{"compound": "NaSbSe2", "space_group": "R-3m, rhombohedral", "method": "r2SCAN", "formation energy [eV per atom]": -0.72}
{"compound": "2H-tantalum disulphide", "space_group": "P63/mmc, hexagonal", "method": "HSE06+D3(BJ)", "formation energy [eV per atom]": -1.29, "experiment": "formation enthalpy -354 kJ/mol, or -1.223 eV/atom (powder, Kubaschewski's thermochemical tables)"}
{"compound": "LaAuIn3", "space_group": "I4mm, tetragonal", "method": "PET-OMAD-S (machine-learned potential)", "formation energy [eV per atom]": -0.49}
{"compound": "ordered Sc3Hf0.5Zr0.5", "space_group": "Pm, monoclinic", "system": "1/1 superlattice", "method": "LDA", "remark": "doubtful: it includes the strain energy of another functional's geometry", "formation energy [eV per atom]": 0.05}
{"compound": "Ta2NiRh", "space_group": "P2/m, monoclinic", "system": "2/2 superlattice", "method": "LDA", "remark": "doubtful: it includes the strain energy of another functional's geometry", "formation energy [eV per atom]": -0.29}
{"compound": "CeGdNiZn3", "space_group": "Pmm2, orthorhombic", "system": "1/1 superlattice", "method": "PBEsol", "formation energy [eV per atom]": -0.31}
{"compound": "HfPdNiZn", "space_group": "F-43m, cubic", "method": "HSE06", "remark": "doubtful: it includes the strain energy of another functional's geometry", "formation energy [eV per atom]": -0.57}
{"compound": "YSc2Pd3", "space_group": "P4/mmm", "method": "PBEsol", "formation energy [eV per atom]": -0.88}
{"compound": "CsGeClBr2", "space_group": "P4mm, tetragonal", "method": "PBEsol+D3(BJ)", "remark": "doubtful: it includes the strain energy of another functional's geometry", "formation energy [eV per atom]": -1.45}
{"compound": "TiNb2", "space_group": "Cmcm, orthorhombic", "method": "PET-OMat-S (machine-learned potential)", "formation energy [eV per atom]": 0.04}
{"compound": "Co2NiPdSi4", "space_group": "P1, triclinic", "system": "1/1 superlattice", "method": "PBEsol", "formation energy [eV per atom]": -0.57}
{"compound": "Au8CuAgIn2", "space_group": "Pmmm, orthorhombic", "system": "1/1 superlattice", "method": "r2SCAN+SOC", "remark": "doubtful: it includes the strain energy of another functional's geometry", "formation energy [eV per atom]": -0.08}
{"compound": "Pt10SnPb", "space_group": "Pmmm, orthorhombic", "system": "1/1 superlattice", "method": "HSE06", "remark": "doubtful: it includes the strain energy of another functional's geometry", "formation energy [eV per atom]": -0.23}
{"compound": "Cr3Si-type Mo3Al", "method": "LAK", "remark": "doubtful: it includes the strain energy of another functional's geometry", "formation energy [eV per atom]": -0.24}
{"compound": "Ga4Se3STe2", "space_group": "Cm", "method": "PBEsol", "formation energy [eV per atom]": -0.49}
{"compound": "CaPd2Al", "space_group": "Pmmn", "method": "BEEF-vdW", "remark": "doubtful: it includes the strain energy of another functional's geometry", "formation energy [eV per atom]": -0.74}
{"compound": "scheelite-type calcium molybdenum oxide", "space_group": "I41/a, tetragonal", "method": "MS2", "remark": "doubtful: it includes the strain energy of another functional's geometry", "formation energy [eV per atom]": -2.55, "experiment": "formation enthalpy -1541.4 kJ/mol, or -2.6626 eV/atom (single crystal, 298 K)"}
{"compound": "CuAuS2F2", "space_group": "P2/c", "system": "2 + 2 superlattice", "method": "rVV10", "formation energy [eV per atom]": -0.75}
{"compound": "copper cadmium germanium sulfide (Cu2CdGeS4)", "space_group": "I-42m, tetragonal", "method": "r2SCAN", "formation energy [eV per atom]": -0.53}
{"compound": "HfZrZnN", "space_group": "Amm2, orthorhombic", "system": "1/1 superlattice", "method": "HSE06", "remark": "doubtful: it includes the strain energy of another functional's geometry", "formation energy [eV per atom]": -1.07}
{"compound": "yttrium nickel borocarbide (YNi2B2C)", "space_group": "I4/mmm, tetragonal", "method": "PBEsol", "formation energy [eV per atom]": -0.56}
{"compound": "Mo3Cd", "space_group": "Pm-3n, cubic", "method": "HSE06", "formation energy [eV per atom]": 0.42}
{"compound": "AlB2-type CaSi2", "space_group": "P6/mmm", "method": "HSE06", "formation energy [eV per atom]": -0.25, "experiment": "CaSi2 (C12, R-3m): formation enthalpy -151 kJ/mol, or -0.522 eV/atom (298 K)"}
{"compound": "NbAl", "space_group": "I41/amd", "method": "PET-OMat-S (machine-learned potential)", "formation energy [eV per atom]": -0.22}
{"compound": "Ti2TaMoGeSi", "space_group": "P4mm", "system": "1 + 1 superlattice", "method": "HSE06", "remark": "doubtful: it includes the strain energy of another functional's geometry", "formation energy [eV per atom]": -0.43}
{"compound": "thallous fluoride (TlF)", "space_group": "Cmcm, orthorhombic", "method": "rev-vdW-DF2", "formation energy [eV per atom]": -1.76, "experiment": "TlF (Pbcm): formation enthalpy -324.7 kJ/mol (298 K)"}
{"compound": "ordered Hf0.5Zr0.5SeTe", "space_group": "P-3m1, trigonal", "system": "2/2 superlattice", "method": "BEEF-vdW", "formation energy [eV per atom]": -1.08}
{"compound": "ordered Ba0.5Sr0.5C2", "space_group": "C2/m, monoclinic", "system": "2/2 superlattice", "method": "PBEsol", "formation energy [eV per atom]": 0.12}
{"compound": "W2B3", "space_group": "Cmcm, orthorhombic", "method": "PBEsol", "formation energy [eV per atom]": -0.26}
{"compound": "Ni3GaTe2", "system": "sheet", "method": "r2SCAN+rVV10", "formation energy [eV per atom]": -0.25}
{"compound": "ordered Ta0.5Nb0.5Pd3", "space_group": "Pmm2, orthorhombic", "system": "1/1 superlattice", "method": "r2SCAN", "formation energy [eV per atom]": -0.46}
{"compound": "MoNi3Cu2Pd2", "space_group": "Pm", "system": "2 + 2 superlattice", "method": "r2SCAN+rVV10", "remark": "doubtful: it includes the strain energy of another functional's geometry", "formation energy [eV per atom]": 0.11}